According to r2SCAN+rVV10, MgHfO3 (magnesium hafnium oxide) (R-3) has a volume of 11.3 Å³/atom.
According to r2SCAN+rVV10, BiF5 (bismuth fluoride) (I4/m) has a volume of 14.1 Å³/atom. Measurements on it find a volume of 15.26 Å³/atom (diffraction).
At the vdW-DF-cx level, PbGe4Te4Se (R3m) shows a volume of 27.1 Å³/atom.
At the r2SCAN+rVV10 level, NaHgI3 (sodium mercury iodide) (C2/c) shows a volume of 38.9 Å³/atom.
At the r2SCAN+rVV10 level, RuHg7As16 (ruthenium mercury arsenide) (P1) shows a volume of 24.1 Å³/atom.
According to r²SCAN, BaAl3Si (I4mm) has a volume of 22.5 Å³/atom.
According to r2SCAN+rVV10, SrYPd2 (P21/m) has a volume of 24.3 Å³/atom.
At the r²SCAN level, Ca3Ir intermetallic (Pnma) shows a volume of 28.8 Å³/atom.
At the r2SCAN+rVV10 level, alpha-ScO(OH) shows a volume of 9.8 Å³/atom.
According to r2SCAN+rVV10, ScTi3N4 (scandium titanium nitride) (Pm-3m) has a volume of 9.8 Å³/atom.
According to r²SCAN, Zr2CoP (P21/m) has a volume of 16.7 Å³/atom.
According to r²SCAN, La3Ag4Al4 intermetallic (Immm) has a volume of 23.6 Å³/atom.
At the PBEsol level, Sc2Au intermetallic (Pnma) shows a volume of 20.7 Å³/atom.
At the r²SCAN level, PbTiS2 (lead titanium sulfide) (R-3m) shows a volume of 22.5 Å³/atom.
According to r2SCAN+rVV10, BiCuP2S6 (R-3) has a volume of 22.2 Å³/atom.
At the r²SCAN level, MgNb3Ru4 intermetallic (Im-3m) shows a volume of 15.4 Å³/atom.
At the r2SCANh level, Mg23Zn8SnS32 (magnesium zinc tin sulfide) (P-42m) shows a volume of 22.1 Å³/atom.
At the B3LYP level, Cu8InSn3S12 (copper indium tin sulfide) (P1) shows a volume of 21.4 Å³/atom.
At the r²SCAN level, KMgAs (potassium magnesium arsenide) (P4/nmm) shows a volume of 26.7 Å³/atom.
According to r²SCAN, Hf3Sn (I4/mmm) has a volume of 21.8 Å³/atom.
According to r2SCAN+rVV10, CuB11S12O54 (P1) has a volume of 10.7 Å³/atom.
At the optB86b-vdW level, ScSbS3 (C2/m) shows a volume of 22.9 Å³/atom.
According to r²SCAN, Sr3LaO4 (C2/m) has a volume of 17.1 Å³/atom.
According to r²SCAN, LaPdSn2 (Cmcm) has a volume of 25.4 Å³/atom.
According to r²SCAN, Ca2V2O7 (calcium vanadium oxide) (C2/m) has a volume of 14.7 Å³/atom.
According to r2SCAN+rVV10, Hf4RhCu (Cmmm) has a volume of 18.3 Å³/atom.
According to r²SCAN, UAu4 (I4/m) has a volume of 20.2 Å³/atom.
According to r²SCAN, AgAl3Sb2Te2 (P-4m2) has a volume of 30.1 Å³/atom.
At the r2SCAN+rVV10 level, Ra5V3O12F (P63/m) shows a volume of 18.7 Å³/atom.
At the r²SCAN level, MoPd7 intermetallic (I4/mmm) shows a volume of 14.9 Å³/atom.
According to r2SCAN+rVV10, Li5AlSi2O8 (C2) has a volume of 10.0 Å³/atom.
According to r²SCAN, YNiSn (Pnma) has a volume of 20.2 Å³/atom. In the lab, YNiSn (Pnma) shows a volume of 20.23 Å³/atom (diffraction).